First-principles data

Q: What does DFT-PBEsol give for L10 iron platinum?
A: The ρ_ph(300 K) along the most conductive axis is 3.66 micro-ohm cm, the mean current spin polarization ⟨P⟩ (e-ph scattering only) is 78 %, the magnitude of the mean phonon-limited current spin polarization is 78 % and the max. current spin polarization P_max over all directions (e–ph scattering only) is 80 %.

Q: What does DFT-r2SCAN give for proton-ordered ice Ic (water)?
A: The average volume per atom is 10 A^3/atom.
When H2O (R-3) is measured, the volume is 8.32 Å³/atom (diffraction).

Q: What does DFT-r2SCAN give for rhombohedral ordered Ba0.5Sr0.5S (R-3m, #166) (temperature: 300, carriers: electrons, doping: 19)?
A: The second-best-axis μ_n at room temperature computed with AMSET is 28 cm2/V·s, the relative contribution of polar optical phonons to electron scattering in the pure crystal at room temperature is 98 %, the intrinsic electron–polar-phonon scattering rate at room temperature is 142.7 per ps, the electron drift mobility μ computed using AMSET at a carrier density of 10¹⁹ cm⁻³ and 300 K is 57 cm2/V·s, the electron conductivity σ_n at room temperature (10¹⁹ electrons/cm³, AMSET) is 91 S/cm and the peak n-type ZT at room temperature with an assumed lattice thermal conductivity is 0.38.

Q: What does DFT-r2SCAN give for tetragonal ordered Zr0.5Ti0.5Nb4 (P4/mmm, #123)?
A: The magnetization M is 0.0 Bohr magnetons per atom.

Q: What does r2SCAN+D4, averaged at 300 K give for orthorhombic bismuth bromide (BiBr3) (Pnnm, #58)?
A: The avg. m_h* is 1.31 mₑ.

Q: What does r2SCAN+rVV10 give for hexagonal Pt2Sr2I (P63/mmc, #194)?
A: The enthalpy of formation is -1.2 eV atom⁻¹.

Task: estimate the r2SCAN+rVV10 result for tetragonal ordered KGa0.5Al0.5Te2 (I-42m, #121).
Answer: average volume per atom 32 A^3/atom

Q: What does the free ion's multiplets give for trigonal Cu2YbLiP2 (P-3m1, #164)?
A: The free-ion μ_eff of the f ion at room temperature is 4.5 μ_B.